First-principles data

Formula	Space group	System	Functional	Remark	Result	observed
Pb<sub>3</sub>Zn<sub>2</sub>SeTe<sub>4</sub>	#12	-	r2SCAN meta-GGA	-	E<sub>form</sub> -0.43 eV per atom	-
AlCo	#166	-	SevenNet-0 (machine-learned potential)	-	volume per atom 12.8 A^3/atom	-
NaScSTe	#11	Pm order with 56% unlike pairs	DFT (PBE)	-	total energy with respect to the R3m configuration with 33% unlike-atom pairs -2.250 meV/atom	-
ordered In<sub>1.5</sub>Ga<sub>0.5</sub>O<sub>3</sub>	#146	-	PBE+U	-	effective mass of electrons 0.17 m_e	-
CuO (cupric oxide)	#64	-	r2SCAN+rVV10	-	ρ<sub>calc</sub> 6.659 g cm⁻³; average nearest-neighbor distance 1.960 Å; unit-cell parameter a 3.919 Å; b-axis length 5.166 Å; unit cell dimension c 7.838 Å; avg. NN distance at the Cu site (4 neighbors) 1.961 Å	CuO (C2/c): density 6.4 g/cm³ (293 to 298 K)
infinite-layer CaCuO<sub>2</sub>	-	-4.5% biaxial strain in the (100) plane	PBEsol+D3(BJ)	-	volume per atom 10.4 A^3/atom	-
Gd<sub>4</sub>Ir<sub>6</sub>RhGe<sub>6</sub>	#229	-	PBE+U	-	unit-cell parameter a 8.477 Å	-
α-germanium telluride	-	-0.8% biaxial strain in the (11-20) plane	DFT-LDA	doubtful: the gap is so narrow that the bands may be inverted	harmonic mean of the directional hole effective masses 0.134 m_e	GeTe (R3m): hole mass 0.3 m_e (2e+20 carriers per cm³, density-of-states)
RhPt	#166	+3.6% shear strain between [1-100] and [11-20]	DFT (PBEsol)	-	DOS within ~0.2 eV of E<sub>F</sub> 1.668 states/eV per atom; mean Fermi velocity ⟨v<sub>F</sub>⟩ 4.336 10⁵ m/s; strain energy 6.286 meV/atom; shearing stress (τ) 4.019 GPa	-
Na<sub>2</sub>TeO<sub>3</sub> (sodium tellurite)	#28	+0.75% uniaxial strain along [100]	DFT (PBEsol)	-	longest Na–neighbour distance in the first coordination sphere 2.510 Å; mean strain normal to the load axis -0.182 %	-
Sr<sub>2</sub>SnS<sub>4</sub>	#40	+2.4% biaxial strain in the (010) plane	DFT (PBEsol)	-	effective mass of electrons 0.38 m_e	-
Sr<sub>2</sub>Co<sub>2</sub>O<sub>5</sub>	#123	spins ferromagnetic	r2SCAN meta-GGA	-	volume per atom 12.3 A^3/atom	Sr2Co2O5 (Ima2): volume 13.36 Å³/atom (diffraction)
ordered SnSe<sub>0.75</sub>S<sub>1.25</sub>	#8	+2.25% biaxial strain in the (001) plane	PBE+D3(BJ)	-	effective mass of electrons 0.36 m_e	-
Nb2O5	Pbam	+1.5% biaxial strain in the (001) plane	HSE06 hybrid DFT	-	calculated minimum vertical band gap 3.916 eV	unstrained Nb2O5 (orthorhombic, Pbam): band gap 3.5 eV
InGaSeTe	Fmmm	+1.5% biaxial strain in the (001) plane	r2SCAN meta-GGA	-	unit-cell parameter a 6.684 Å; b-axis length 11.93 Å; unit cell dimension c 11.77 Å; ρ<sub>calc</sub> 5.537 g cm⁻³; average nearest-neighbor distance 2.721 Å; shortest Ga nearest-neighbour distance 2.442 Å	-
HfWO5	Pmn21	-0.5% uniaxial strain along [001]	r2SCAN meta-GGA	-	longest W–neighbour distance in the first coordination sphere 2.167 Å; mean strain normal to the load axis 0.160 %	-